DFT results

Within r²SCAN+D3(BJ), a 2D sheet of CdI2-type CoO2 (3-layer-thick film) is found to have a total magnetic moment per atom of 0.33 μ_B/atom.
Zr2Co2BiSb in P-4m2, No. 115 was studied in DFT (PBE), where its density equals 8.969 g/cm^3, its ⟨dNN⟩ equals 2.659 Å, its average distance from Bi to its 4 nearest neighbors equals 2.691 Å and its average distance from Sb to its 4 nearest neighbors equals 2.643 Å.
Within PBE+D3(BJ), I incorporated on the S sublattice in Hf2SSeTe2 in P3m1, No. 156 (1/4 substitution) is found to have a D(E) averaged from about 0.4 eV below to about 0.4 eV above EF of 0.433 states/eV per atom.
BiSbSeTe2 in R3m, No. 160 was studied in SevenNet-l3i5+D3(BJ) (machine-learned potential) (remark: without LO-TO splitting), where its highest phonon wavenumber at q = 0 (without LO–TO splitting) equals 167 cm^-1.
Within DFT (PBEsol), a (11-20)-oriented surface of HfMoCN in P3m1, No. 156 (4.5 Å thick layer) is found to have a surface energy of 2.95 J m-2.
Within DFT (PBE), B1 InN is found to have a cell length a of 4.708 Å, a density of 8.199 g/cm^3, a ⟨dNN⟩ of 2.354 Å and an average distance from In to its 6 nearest neighbors of 2.354 Å. When InN (P63mc) is measured, the density is 6.81 g/cm³ (298 K).
A neutral vacant Sn site in ζ′-Au5Sn (calculated in a cell of 24 atoms) was studied in DFT (r2SCAN), where its mean outward relaxation of the nearest neighbours around the defect equals -0.077 Å and its maximum host-atom displacement equals 0.102 Å.
The (111) surface of purple plague (Al2Au) in Fm-3m (17.3 Å film) was studied in MACE-MPA-0 (machine-learned potential), where its surface energy equals 0.90 J m-2.
Within DFT (r2SCAN), a neutral Ge vacancy in a sheet of GeSb2Te4 (28-atom cell) is found to have an out-of-plane distance between the outermost atoms of 11.04 Å, a mean outward relaxation of the nearest neighbours around the defect of -0.143 Å and a maximum host-atom displacement of 0.257 Å.
Within PET-OMat-S (machine-learned potential), Pt3Pd3Si2Ge in P-6, No. 174 is found to have an incompressibility of 182 GPa.
Within DFT (PBEsol), a (001)-oriented surface of C54-TiSi2 (6.4 Å thick layer) is found to have a D(E) averaged from about 0.2 eV below to about 0.2 eV above EF of 0.881 states/eV per atom.
A (110)-oriented surface of zircon-type HfSiO4 (9.3 Å thick layer) was studied in DFT (r2SCAN), where its EA equals 3.18 eV.
Within DFT (LDA), Cu2NF in P-4m2, No. 115 is found to have a D(E) averaged from about 0.4 eV below to about 0.4 eV above EF of 0.366 states/eV per atom.
Sc3BIn in R-3m, No. 166 was studied in PW91, where its atomic volume equals 20.5 Å³/atom. Measurements on Sc3BIn (Pm-3m) find a volume of 18.96 Å³/atom (diffraction).
Within DFT (PBE), Si7Ge in P-43m, No. 215 is found to have a density of 2.689 g/cm^3, a ⟨dNN⟩ of 2.377 Å, a cell length a of 5.499 Å, an average distance from Ge to its 4 nearest neighbors of 2.409 Å and an average distance from Si to its 4 nearest neighbors of 2.377 Å.
A (001)-oriented surface of C49 HfSi2 in Cmcm, No. 63 (3.6 Å thick layer) was studied in vdW-DF (remark: doubtful), where its D(E) averaged from about 0.2 eV below to about 0.2 eV above EF equals 0.633 states/eV per atom.
A neutral vacant Ag site in K2AgBiSb2 in P-4m2, No. 115 (calculated in a cell of 24 atoms) was studied in PW91 (remark: doubtful), where its D(E) averaged from about 0.4 eV below to about 0.4 eV above EF equals 0.311 states/eV per atom.
A (100)-oriented surface of Sc2S2Se in I-4m2, No. 119 (9.4 Å thick layer) was studied in PET-OMAD-S (machine-learned potential), where its surface energy equals 0.74 J m-2.
Within DFT (PBE), a (110)-oriented surface of ScTaGe4 in F222, No. 22 (6.7 Å thick layer) is found to have a surface energy of 1.24 J m-2.
F substituting for S (site 2 of 3) in Mo2S3Se in P3m1 (1 in 12) was studied in PBEsol0, where its calculated maximum bandgap in the neighbourhood of the Fermi energy equals 0.268 eV, its calculated occupied-unoccupied gap equals 0.000 eV, its net spin magnetic moment per cell equals 1 Bohr magnetons and its highest spin moment of any atom equals 0.312 Bohr magnetons. As measured, Mo2S3Se (alloy, P63/mmc) has an optical gap of 1.79 eV (1 layer, photoluminescence).
A (11-20)-oriented surface of NiAs-type CrTe in P63/mmc, No. 194 (10.1 Å thick layer) was studied in DFT (LDA) (remark: doubtful: it includes the strain energy of another functional's geometry), where its surface energy equals 0.80 J m-2.
A (100)-oriented surface of CrB-type ScSi (7.9 Å thick layer) was studied in DFT (PBE), where its D(E) averaged from about 0.2 eV below to about 0.2 eV above EF equals 0.946 states/eV per atom.
Cd2NF in R-3m was studied in AM05, where its C13 equals 70.55 GPa, its C33 equals 118.7 GPa, its C44 equals 26.49 GPa, its νH equals 0.349, its polycrystalline longitudinal sound velocity equals 4.359 km/s and its polycrystalline transverse sound velocity equals 2.101 km/s.
FeNi3B4 in Amm2, No. 38 was studied in DFT (r2SCAN) (remark: doubtful: it includes the strain energy of another functional's geometry), where its ΔHf equals -0.24 eV atom⁻¹.